DFT results

Q: What does r²SCAN give for ScCoSi in Pnma?
A: The volume is 14.5 Å³ per atom.

Task: estimate the r²SCAN result for Li2O3Tc in C2/m, No. 12.
Answer: volume 8.6 Å³ per atom

Task: estimate the r2SCAN+rVV10 result for Na2P3 in C2/m, No. 12.
Answer: volume 21.7 Å³ per atom

Q: What does r2SCAN+rVV10 give for AlO8Rb3V2 in P-3m1, No. 164?
A: The volume is 15.0 Å³ per atom.

Q: What does HSEsol give for CsCu2ICl2 in P21/m?
A: The volume is 28.4 Å³ per atom.

Task: estimate the r²SCAN result for Li6Co3I14 in P-1.
Answer: volume 31.0 Å³ per atom

Q: What does r2SCAN+U give for Ba2O6VW in P4/mmm, No. 123?
A: The volume is 13.2 Å³ per atom.

Q: What does GGA-PBE give for Cr2S3 in Pbcn, No. 60?
A: The volume is 16.6 Å³ per atom.

Q: What does r2SCAN+rVV10 give for AlAs2In in Pmc2_1, No. 26?
A: The volume is 25.2 Å³ per atom.

Task: estimate the r²SCAN result for CoMnNi3Sc in R3m, No. 160.
Answer: volume 12.9 Å³ per atom

Task: estimate the r2SCAN+U result for F10Mn3Ni2 in C2/m, No. 12.
Answer: volume 11.9 Å³ per atom

Task: estimate the r²SCAN result for AlCoNiSi in P2_1, No. 4.
Answer: volume 11.2 Å³ per atom

Task: estimate the r²SCAN result for Ge in P-3m1, No. 164.
Answer: volume 22.7 Å³ per atom
Experiment gives Ge (Fd-3m) a volume of 22.64 Å³/atom (298 K, diffraction).

Q: What does r²SCAN give for O6PaScSr2 in P2_1/c, No. 14 (no spin)?
A: The volume is 14.6 Å³ per atom.

Task: estimate the r²SCAN result for AlF6Tl3 in Fm-3m, No. 225.
Answer: volume 17.4 Å³ per atom

Q: What does r2SCAN+rVV10 give for AgBiTe2 in R-3m, No. 166?
A: The volume is 29.1 Å³ per atom.
In the lab, AgBiTe2 (P-3m1) shows a volume of 29.89 Å³/atom (diffraction).

Task: estimate the r²SCAN result for H7Nb4 in P-43m, No. 215.
Answer: volume 8.4 Å³ per atom

Task: estimate the r²SCAN result for Mg2NiSi in P6_3/mmc, No. 194.
Answer: volume 16.1 Å³ per atom

Task: estimate the optB86b-vdW result for Br2Li4Pd in R-3m, No. 166.
Answer: volume 21.8 Å³ per atom

Q: What does r2SCAN+rVV10 give for As2MnO6 in P-31m, No. 162?
A: The volume is 10.3 Å³ per atom.

Q: What does r²SCAN give for PPt4Rb in P3m1, No. 156?
A: The volume is 27.5 Å³ per atom.

Task: estimate the r2SCAN+U result for Fe3Na4O7 in C2, No. 5.
Answer: volume 14.6 Å³ per atom

Task: estimate the r²SCAN result for CaAl2Ge2 in P-3m1.
Answer: volume 21.5 Å³ per atom
In experiments on it, the volume is 21.68 Å³/atom (293 K, diffraction).

Task: estimate the PBE+U result for Ba2MnFeO5 in Aem2.
Answer: volume 14.7 Å³ per atom